Ta2VRe [P4/mmm, #123] was studied in r2SCAN, where its volume equals 16.0 Å³ per atom.
Within r2SCAN+rVV10, CsAgBr2 [Cmcm] is found to have a volume of 33.1 Å³ per atom. Measurements on CsAgBr2 (Cmcm) find a volume of 33.86 Å³/atom (diffraction).
Within r2SCAN+U+rVV10, manganese oxyhydroxide [Cmc2_1, #36] is found to have a volume of 9.1 Å³ per atom. Measurements on MnO(OH) (Pnma) find a volume of 8.72 Å³/atom (diffraction).
ordered CrAs0.5P1.5 [Pm, #6] was studied in r2SCAN, where its volume equals 15.8 Å³ per atom.
Within PBEsol, Ca2YF7 [P-1, #2] is found to have a volume of 12.4 Å³ per atom.
Mn4Bi3Sb [P-6m2, #187] was studied in r2SCAN, where its volume equals 23.7 Å³ per atom.
Ge3Mo4Se11 [P3, #143] was studied in r2SCAN+D4, where its volume equals 24.2 Å³ per atom.
Within HSE06, Li2BO2 [C2/m] is found to have a volume of 10.0 Å³ per atom.
Within r2SCAN, BaPd(CO3)2 [R-3, #148] is found to have a volume of 13.4 Å³ per atom.
ordered CsSn0.5Ge0.5I3 [Fm-3m, #225] was studied in r2SCAN, where its volume equals 44.9 Å³ per atom.
antimony trifluoride [Cm, #8] was studied in PBE+D3, where its volume equals 16.6 Å³ per atom. In experiments on SbF3 (Ama2), the volume is 16.76 Å³/atom (diffraction).
CsGaO2 [C2/c, #15] was studied in r2SCAN, where its volume equals 21.6 Å³ per atom.
Nb3Os5H2 [Cmmm, #65] was studied in r2SCAN, where its volume equals 12.8 Å³ per atom.
Within HSE06, YbSbO4 [I41md] is found to have a volume of 12.9 Å³ per atom.
Within r2SCAN+rVV10, rhodium vanadate [I4_1md, #109] is found to have a volume of 10.1 Å³ per atom.
Ge2H6ICl [Cm, #8] was studied in rev-vdW-DF2, where its volume equals 18.2 Å³ per atom.